Calculated properties

When a neutral Zn-on-Cu antisite in MgScCuZn (F-43m) (32-atom cell) is calculated with HSE06, the density of states within about 0.4 eV of the Fermi level is 0.378 states/eV per atom.
When In substituting for Mg (14-fold site) in Ba4Mg3Ag (P4/mmm) (1 in 12) is calculated with r2SCAN, the lattice constant a is 4.243 Å, the lattice constant c is 17.57 Å, the mean distance from the doped site to its 14 nearest neighbours is 3.953 Å and the change in volume per atom is -0.712 %.
When the (001) surface of Ti2NbPd8 (C2/m) (6.0 Å film) is calculated with HSE06, the density of states within about 0.2 eV of the Fermi level is 0.474 states/eV per atom.
We ran optPBE-vdW on Cu_Zn^0 (4-fold site) in AlZn3Cu4Ca2 (#115) (30-atom host supercell, chemical potentials taken from the elemental phases) (remark: doubtful: it includes the strain energy of another functional's geometry) and found that its defect formation energy is 0.22 eV.
We ran r2SCAN+D4 on Fr2Te3 (#36) and found that its calculated band gap is 0.79 eV.
When a slab model of the (110) surface of ZnNaK2F6 (≈9 Å thick, F → Br substitution at the outermost F sites) is calculated with PBEsol, the mean distance to the nearest neighbour is 2.217 Å, the height between the outermost atoms is 10.64 Å and the distance from a replaced site to the nearest atom of the rest of the film is 2.868 Å.
We ran PBEsol on S substituting for O in SrRuOsO6 (P312) (5.56% S) (remark: doubtful) and found that its net spin moment of the cell is 0.000 μB and its largest spin moment on one atom is 0.726 μB.
We ran PBEsol on Sc2TaNbO8 (P2) and found that its volume is 11.6 Å³/atom.
When C_Si (next to 4 Mo, 2 Si and 4 Ti) in Mo2Ti4Si5 (#15) (1 in every 20 substituted) is calculated with HSE06, the density of states within about 0.4 eV of the Fermi level is 0.315 states/eV per atom.
When CaRhAsF (P4/nmm) is calculated with PET-MAD-S 1.6 (machine-learned potential), the volume is 16.5 Å³/atom.
When NiCrCaP2 (#22) is calculated with r2SCAN, the lattice constant a is 5.382 Å, the lattice constant b is 5.384 Å, the lattice constant c is 10.83 Å, the density is 4.502 g/cm³, the mean distance to the nearest neighbour is 2.409 Å and the mean distance from Ca to its 22 nearest neighbours is 3.375 Å.
When Na_Se in β-GaSe (#194) (1 in every 16 substituted) is calculated with rMS-RPBEl (remark: doubtful: the moment doesn't fit the electron count, so bands are partly filled on this k-mesh), the net spin moment of the cell is 0.780 μB and the largest spin moment on one atom is 0.079 μB.
We ran r2SCAN on a neutral Te vacancy (next to 3 Cu and 1 Ta) in Cu6TaVTe8 (P-4m2) (32-atom cell, from the pure elements) and found that its defect formation energy is 3.77 eV.
When Pt2Fe2NiSi2 (Cm) is calculated with r2SCAN, the bulk modulus is 195 GPa.
When GaAlNiY (#36) is calculated with r2SCAN+rVV10, the volume is 17.3 Å³/atom.
We ran PBEsol on N substituting for O (site 1 of 3) in Mg3MnO4 (Pmmm) (1 in 16) and found that its calculated widest gap near the Fermi level is 1.358 eV and its calculated gap between filled and empty levels is 0.000 eV.
When the (11-20) surface plane of AlZr6O (#148) (d_slab = 8.4 Å) is calculated with r2SCAN+SOC, the density of states within about 0.2 eV of the Fermi level is 1.055 states/eV per atom.
When a two-dimensional structure of VSCl (#12) (1L) is calculated with LDA, the net moment is 0.04 μB/atom.
We ran r2SCAN on Al_As in ZnPt5As (#123) (1 in every 4 substituted) and found that its substitution energy is -0.92 eV.
We ran r2SCAN+SOC on Fe substituting for Mn (site 1 of 2) in WMn2 (P63/mmc) (1 in 24) and found that its density of states within about 0.4 eV of the Fermi level is 1.152 states/eV per atom.
We ran BEEF-vdW on W_Ta in Zn2PtTa (#99) (1 in every 8 substituted) (remark: doubtful: it includes the strain energy of another functional's geometry) and found that its substitution energy is 0.66 eV.
We ran r2SCAN+D3(BJ)-ATM on the (100) surface plane of Al5AuPtSr (#44) (d_slab = 8.2 Å) and found that its work function is 4.17 eV.
We ran PET-OMat-S (machine-learned potential) on Sc_Zr in RuZrI6 (#157) (1 in every 6 substituted) (remark: doubtful: it includes the strain energy of another functional's geometry) and found that its substitution energy is -0.50 eV.
When Nb5AsTe2 (P1) (middle pair) is calculated with r2SCAN-L (remark: doubtful: it includes the strain energy of another functional's geometry), the interaction energy of the pair (negative for attraction) is -0.552 eV.
When Cd8RbK3Cs4Sb4As4 (#1) is calculated with PBEsol, the density of states within about 0.4 eV of the Fermi level is 0.087 states/eV per atom and the energy of mixing from CsRbCd2SbAs and CsKCd2SbAs in the P1 structure is -0.064 meV/atom.
We ran PBEsol on Cu4Ca3Si2 (#12) and found that its density of states within about 0.2 eV of the Fermi level is 0.429 states/eV per atom, its shear modulus (Hill average) is 26.30 GPa, its Young's modulus (Hill average) is 68.69 GPa, its Poisson's ratio (Hill average) is 0.306, its longitudinal speed of sound in a polycrystal is 4.739 km/s and its transverse speed of sound in a polycrystal is 2.505 km/s.
We ran optB86b-vdW on V_Pd^0 (next to 5 Pd, 8 Zn and 1 Zr) in Zn5Pd4Zr (#123) (40-atom simulation cell) and found that its density of states within about 0.4 eV of the Fermi level is 0.455 states/eV per atom.
We ran MS1 on the (001) surface of BaCuSe2 (P4/nmm) (9.4 Å film) and found that its work function is 4.70 eV.
We ran PBEsol on GaCoV3Se8 (#160) and found that its lattice constant a is 7.019 Å and its lattice constant c is 17.23 Å.
Experimentally, LiVSi2O6 (C2/c) has a volume of 10.33 Å³/atom (diffraction). When LiVSi2O6 (C2/c) is calculated with PBEsol, the volume is 10.3 Å³/atom.
Experimentally, AgInSe2 (chalcopyrite, I-42d) has a band gap of 1.24 eV (direct). When AgInSe2 (Pna21) is calculated with TASK, the calculated band gap is 1.18 eV.
We ran r2SCAN on the (10-10) surface plane of Zn2Ni6Ge (#189) (d_slab = 5.9 Å) and found that its density of states within about 0.2 eV of the Fermi level is 0.906 states/eV per atom.